Simulation summary

Formula	Symmetry	Method	Volume [A^3/atom]	experiment
Fe3Rh4Ga	P4/mmm	r²SCAN	13.4	-
BaNiO2	Cmcm	r2SCAN+U	15.7	volume = 15.58 Å³/atom (diffraction)